DFT results

We ran hybrid DFT (HSE06) on C44H26 [P-1] and found that its calculated smallest valence-to-conduction band separation at the same k-point is 2.46 eV and its calculated E_gap with SO coupling is 2.43 eV. When Sn3As2Te2S4 [R-3m] is calculated with hybrid DFT (HSE06), the calculated smallest valence-to-conduction band separation at the same k-point is 0.23 eV, the calculated E_gap with SO coupling is 0.19 eV and the calculated minimum vertical band gap in the presence of SOC is 0.22 eV. When CsCoHP3O10 [C2] is calculated with hybrid DFT (HSE06), the calculated smallest valence-to-conduction band separation at the same k-point is 2.98 eV. We ran hybrid DFT (HSE06) on Sr3B2N4 [Immm] and found that its calculated smallest valence-to-conduction band separation at the same k-point is 2.77 eV and its calculated E_gap with SO coupling is 2.50 eV. Measurements on Cs2TeI2Br4 (alloy, Fm-3m) find a band gap of 1.73 eV (300 K, UV-vis absorption). When Cs2TeI2Br4 [I4/mmm] is calculated with hybrid DFT (HSE06), the calculated smallest valence-to-conduction band separation at the same k-point is 2.46 eV, the calculated E_gap with SO coupling is 1.82 eV and the calculated minimum vertical band gap in the presence of SOC is 2.26 eV. When Cu2ScAlO4 [P-3m1] is calculated with hybrid DFT (HSE06), the calculated smallest valence-to-conduction band separation at the same k-point is 3.64 eV and the calculated E_gap with SO coupling is 3.38 eV. When NaEuAlH6 [F-43m] is calculated with hybrid DFT (HSE06), the calculated smallest valence-to-conduction band separation at the same k-point is 2.01 eV. We ran hybrid DFT (HSE06) on Ca2FeRhO6 [P21/c] and found that its calculated smallest valence-to-conduction band separation at the same k-point is 1.18 eV.